Calculated properties

When In₆PSb₅ (space group P4̄m2, #115) is calculated with HSEsol, the theoretical band-gap energy is 0.00 eV.

We ran r2SCAN on HfZrCl8 (space group P-1) (-1.2% biaxial strain in the (100) plane) and found that its theoretical band-gap energy is 3.95 eV.

When ordered Ge₀.₁₂₅Si₀.₈₇₅ (space group Pm, #6) (uniaxial strain ∥ [001]: +1.2%) is calculated with Tersoff (force field) (remark: without LO-TO splitting), the highest optical phonon frequency at Γ is 527 cm-1.

We ran r2SCAN+D3(BJ) on B₄N₃P (space group P6̄m2, #187) and found that its theoretical band-gap energy is 0.21 eV.

When Sr4AlNbO8 (space group C2/m) is calculated with vdW-DF-cx, the hole conductivity effective mass (directional harmonic mean) is 2.829 m0.

We ran PBEsol on InScYN₃ (space group Imm2, #44) (remark: doubtful) and found that its hole conductivity effective mass (directional harmonic mean) is 0.616 m0.

When LuSH (space group P4/nmm, #129) is calculated with PBE, the bulk modulus B is 91 GPa.

When SnAg (space group Pm3̄m, #221) is calculated with PET-OMAD-S (machine-learned potential), the enthalpy of formation is 0.06 eV/atom.

We ran SevenNet-0+D3(BJ) (machine-learned potential) on InGa3Se2S2 (space group P3m1) and found that its mean atomic volume is 24.4 Å³/atom.

When PtSi (platinum silicide) (space group Fm3̄m, #225) is calculated with PET-OMAD-S (machine-learned potential), the enthalpy of formation is -0.36 eV/atom. Measurements on PtSi (Pnma) find a formation enthalpy of -120 kJ/mol (298.15 K).

We ran r2SCAN on cubic diamond (carbon) and found that its average high-frequency dielectric constant is 5.779, its isotropically averaged refractive index n(λ → ∞) is 2.404 and its optical birefringence (extraordinary minus ordinary) is 0.000. As measured, it has an electronic permittivity of 5.5 (diamond, 300 K) and a refractive index of 2.42 (diamond, at 514.5 nm). As measured, C (graphite, P63/mmc) has a size of the birefringence of 0.5 (single crystal).

We ran PBE+U on MnV3F14 (space group C2/m) and found that its net magnetization is 0.22 μ_B/atom.

We ran PBEsol on CSi₇ (space group P3m1, #156) (under an applied pressure of 3 GPa) and found that its length of lattice vector a is 3.592 Å, its c-axis lattice parameter is 12.12 Å, its density is 2.557 g/cc, its average nearest-neighbor distance is 2.160 Å, its shortest bond length from Si to its first coordination sphere is 1.910 Å and its maximum distance from Si to its first-shell neighbors is 2.334 Å.

When Zn₃S₂Se (space group Imm2, #44) (-2% (010) biaxial strain) is calculated with PBEsol, the mean atomic volume is 19.8 Å³/atom.

When marcasite FeS2 (space group Pnnm) (+2% biaxial strain in the (001) plane, other dimensions held) is calculated with r2SCAN (remark: without LO-TO splitting), the highest optical phonon frequency at Γ is 426 cm-1. In the lab, unstrained FeS2 (Pnnm) shows a highest zone-centre phonon of 455 cm⁻¹ (Raman scattering).

We ran r2SCAN on WTa₃Se₈ (space group Cmmm, #65) and found that its mean atomic volume is 22.9 Å³/atom.

When LuGa3 (space group Pm-3m) (+4.5% uniaxial strain along [111]) is calculated with r2SCAN, the theoretical band-gap energy is 0.00 eV. As measured, unstrained LuGa3 (Pm-3m) has a band gap of 0 eV (a metal, no gap).

When NiCoFe₂ (space group P4/mmm, #123) (-0.5% (001) biaxial strain) is calculated with MACE-MPA-0 (machine-learned potential), the energy relative to the unstrained structure is 0.233 meV/atom and the average in-plane normal stress (+ tensile, − compressive) is -0.617 GPa.

When ZnTe (zinc telluride) (space group P6₄22, #181) is calculated with GW (G0W0 from PBE), the theoretical band-gap energy is 0.96 eV. Experimentally, ZnTe (cubic, F-43m) has a band gap of 2.26 eV (300 K).

When ordered Ta₁.₅Nb₀.₅O₅ (space group Pm, #6) (-0.8% (001) biaxial strain) is calculated with PET-MAD-S 1.6 (machine-learned potential), the energy relative to the unstrained structure is 1.811 meV/atom and the average in-plane normal stress (+ tensile, − compressive) is -2.178 GPa.

When antiperovskite Ca₃SbN is calculated with GLLB-SC, the theoretical lowest direct band-gap energy E_dir is 1.626 eV.

We ran MACE-MPA-0 (machine-learned potential) on CaTiO2S (space group P4/mmm) and found that its enthalpy of formation is -2.55 eV/atom.

When WSnO₅ (space group I4mm, #107) is calculated with r2SCAN+rVV10 (remark: doubtful: it includes the strain energy of another functional's geometry), the enthalpy of formation is -1.86 eV/atom.

When Sc3AlB2N6 (space group Cm) (at 5 GPa) is calculated with PBE, the average electron effective mass is 1.90 m0.